BaCaAg2As2 (P-3m1, #164) (+1.5% [11-20] uniaxial strain, lateral dimensions fixed) was studied in evGW0@r2SCAN, where its calculated smallest direct gap equals 0.233 eV. Pb3SnTi2O9 (P4/mmm, #123) (under 1.5 GPa) was studied in HSE, where its calculated smallest direct gap equals 2.895 eV. Within N12, Cs2PoI6 (Fm-3m, #225) is found to have a calculated smallest direct gap of 1.934 eV. Within TASK, Ba3Be3As2PH3 (R3, #146) (biaxial ε_∥ = +0.8%, (10-10) plane) is found to have a calculated smallest direct gap of 2.870 eV. Within QSGW, Se (C2221) (-3% uniaxial strain along [010]) is found to have a calculated smallest direct gap of 2.337 eV. In the lab, unstrained Se (P3221) shows a smallest direct gap of 1.95 eV (at an unstated temperature). C6Cl2N2S4 (P2_1/c, #14) (under biaxial strain of +2.4% in the (001) plane, other dimensions fixed) was studied in DD-PBE0, where its calculated smallest direct gap equals 2.244 eV. Within HSE, Ba4Ga6O12S (I-43m, #217) is found to have a calculated smallest direct gap of 3.487 eV and a median energy of the optical transitions of 10.12 eV. Within mTASK, CsBe4Bi3 (P4/mmm) is found to have a calculated smallest direct gap of 0.683 eV. CsTaH6 (R-3, #148) was studied in DD-RSH-CAM, where its calculated smallest direct gap equals 5.444 eV. Within r²SCAN, Sc4C3 (I-43d, #220) (biaxial ε_∥ = +1%, (001) plane) is found to have a calculated smallest direct gap of 0.601 eV. La4Y2C3Se3 (C2/m, #12) was studied in HSE, where its calculated smallest direct gap equals 0.428 eV. monoclinic Nb12WO33 was studied in HSE, where its calculated smallest direct gap equals 3.653 eV. MgBeZn4S6 (Cm, #8) (-2% [100] uniaxial strain) was studied in evGW0@r2SCAN, where its calculated smallest direct gap equals 4.389 eV. Within evGW@r2SCAN, CaLaAgS2Se (Cmcm, #63) (keeping the PbLaAgS2Se lattice) is found to have a calculated smallest direct gap of 3.512 eV. Within r2SCAN+D3(BJ), kesterite Cu2ZnSiS4 (I-4) is found to have a calculated smallest direct gap of 2.160 eV. Experimentally, Cu2ZnSiS4 (wurtz-stannite, Pmn21) has a smallest direct gap of 3.32 eV (300 K). Within BLYP, platinum(II) sulfide (P4_2/m, #84) is found to have a calculated smallest direct gap of 0.257 eV. Experiment gives PtS (P42/mmc) an optical gap of 0.8 eV (298 K).